Simulation summary

PBEsol gives NiSb7Te6 (C2/m, no. 12) (closely spaced dopants) a shortest Ni–Ni distance of 4.199 angstrom. PBEsol gives neutral V(Cu) (next to 12 Cu) in Cu7Si (Fm-3m, no. 225) (32-atom supercell) a density of states N(E) averaged over approximately EF ± 0.4 eV of 0.274 states/eV per atom. PBE0 predicts that CsTiTe2 (C2/c) has a polycrystalline shear modulus in the Voigt-Reuss-Hill approximation of 5.56 GPa, a modulus of elasticity (Hill average) of 14.27 GPa, a maximum site-projected spin moment of 0.999 Bohr magnetons, an isotropic Poisson ratio (VRH) of 0.283, a longitudinal wave speed cL in a polycrystal of 2.095 km s⁻¹ and a vt (polycrystal) of 1.152 km s⁻¹. PBEsol predicts that neutral Xe(i) in CsGdZnTe3 (Cmcm, no. 63) (36-atom supercell) has a largest host-atom relaxation distance of 1.552 angstrom. optB88-vdW gives SnGeSe3 (P-31m, no. 162) a density of states N(E) averaged over approximately EF ± 0.4 eV of 0.363 states/eV per atom. r²SCAN gives neutral V(Co) in a sheet of CoFCl (36-atom supercell) (remark: doubtful: it relaxed to a cell whose proportions differ from the given one's by over 8%) an electron affinity of 6.83 eV. r²SCAN+rVV10 predicts that Nb(Hf) in SrPbHf2O6 (Amm2, no. 38) (1 of 6 replaced) has a calculated largest eigenvalue gap in the neighborhood of the Fermi level of 2.833 eV and a calculated occupied-unoccupied gap of 0.623 eV. optPBE-vdW gives a (010)-oriented Y6N5F surface (C2/m, no. 12) (15.5 Å thick layer) a density of states N(E) averaged over approximately EF ± 0.2 eV of 0.239 states/eV per atom. DD-RSH-CAM gives Ge(Ga) in sodium hexafluorogallate (R-3, no. 148) (1 of 4 replaced) a calculated largest eigenvalue gap in the neighborhood of the Fermi level of 6.149 eV, a calculated occupied-unoccupied gap of 5.745 eV, a M_tot per cell of 1 Bohr magnetons and a maximum site-projected spin moment of 0.286 Bohr magnetons. BEEF-vdW predicts that B(C) (next to 2 W) in YWC2 (Pnma, no. 62) (1 of 16 replaced) has a density of states N(E) averaged over approximately EF ± 0.4 eV of 0.331 states/eV per atom. PBEsol predicts that a (001)-oriented BaMgAg surface (Pnma, no. 62) (13.5 Å thick layer) has a surface energy of 0.61 J/m². r²SCAN gives Cl(Se) (site 5 of 5) in ZrSSe (P3m1, no. 156) (1 of 15 replaced) (remark: doubtful: it includes the strain energy of another functional's geometry) a ΔE_sub of -0.58 eV. r²SCAN+rVV10 gives a neutral Rb vacancy in Rb2CrH5 (P4/mmm) (32-atom cell) (remark: not the ground state) a M_tot per cell of 11 Bohr magnetons and a maximum site-projected spin moment of 2.206 Bohr magnetons. HISS+SOC predicts that a nanosheet of PbAt2 (R-3m, no. 166) (1-layer slab) has an electron affinity of 4.42 eV. SevenNet-0+D3(BJ) (machine-learned potential) predicts that the (100) surface of cesium tetrafluoroantimonate(III) (C2, no. 5) (11.3 Å thick layer) has a surface energy of 0.21 J/m². PBEsol gives HfTiNi8 (P4/m) a cell volume per atom of 11.7 A^3/atom. r²SCAN+SOC gives Hg(Ga) (4-fold site) in Ca2AgGa3Al4 (C222, no. 21) (1 of 9 replaced) a density of states N(E) averaged over approximately EF ± 0.4 eV of 0.272 states/eV per atom. HSE06 gives α-CaAlF5 (C2/c) a D_calc of 2.896 g/cm³, a mean distance to the closest neighbouring atom of 1.858 angstrom, a lattice parameter along the a axis of 8.754 angstrom, a cell length b of 6.357 angstrom, a unit-cell edge length c of 7.366 angstrom and a β (conventional cell) of 114.9 °. In experiments on it, a = 8.712, b = 6.317, c = 7.349 Å (room-temperature structure refinement, on the paper's own axes). LDA predicts that As substituting for Si in MoNi2Si2 (P4/mbm) (1 in 12) has a density of states N(E) averaged over approximately EF ± 0.4 eV of 0.311 states/eV per atom. r²SCAN gives neutral v(V) (11-fold site) in V5Ga3 (Fmmm, no. 69) (32-atom supercell) an average displacement of first-nearest-neighbor atoms away from the defect site of -0.037 angstrom and a largest host-atom relaxation distance of 0.512 angstrom. r²SCAN gives a (110)-oriented ScAgZn2 surface (Fm-3m, no. 225) (4.5 Å thick layer) an E_vac − EF of 4.08 eV. AM05 gives Pt(Ir) (11-fold site) in Zr2Ir3In2 (R-3m, no. 166) (with 16.7% platinum) a density of states N(E) averaged over approximately EF ± 0.4 eV of 0.399 states/eV per atom. PET-OMat-S (machine-learned potential) gives a (110)-oriented MnAgAl2 surface (P4/mmm, no. 123) (9.8 Å thick layer) a surface energy of 1.36 J/m². r²SCAN gives neutral Nb(i) in NbWIrO9 (P3, no. 143) (36-atom supercell, elemental reference states) (remark: doubtful) a defect formation enthalpy ΔHf of -9.23 eV. r²SCAN gives C(O) in magnesium orthosilicate (Fd-3m, no. 227) (1 of 32 replaced) a M_tot per cell of 2 Bohr magnetons and a maximum site-projected spin moment of 1.031 Bohr magnetons. DD-RSH-CAM predicts that AcCd2BiO6 (R3, no. 146) (remark: doubtful) has a calculated largest eigenvalue gap in the neighborhood of the Fermi level of 3.209 eV. HSE06 predicts that Al(Cd) (site 2 of 2) in CdZn2S3 (Cm, no. 8) (1 of 6 replaced) has a calculated largest eigenvalue gap in the neighborhood of the Fermi level of 2.821 eV and a calculated occupied-unoccupied gap of 0.000 eV. PBEsol gives a (100)-oriented YFeB surface (P4/nmm, no. 129) (8.8 Å thick layer) an E_vac − EF of 3.78 eV. HSE06 predicts that a slab model of the (100) surface of MnAu3 (ca. 8 Å thick, outermost gold exchanged for copper) has an E_vac − EF of 3.67 eV. r²SCAN predicts that the (100) surface of YTi2Co2 (I4/mmm) (4.1 Å film) has an E_vac − EF of 2.70 eV. GW (G₀W₀@PBEsol) predicts that a neutral S vacancy (site 2 of 5) in CdZn4S5 (Cm) (30-atom cell) has a calculated largest eigenvalue gap in the neighborhood of the Fermi level of 2.725 eV and a calculated occupied-unoccupied gap of 2.725 eV. In the lab, CdZn4S5 (alloy, F-43m) shows a band gap of 3.25 eV (film, 190 nm, optical absorption). r²SCAN predicts that the (001) surface of VPt4Pd2 (C2/m) (12.2 Å film) has a density of states N(E) averaged over approximately EF ± 0.2 eV of 1.155 states/eV per atom.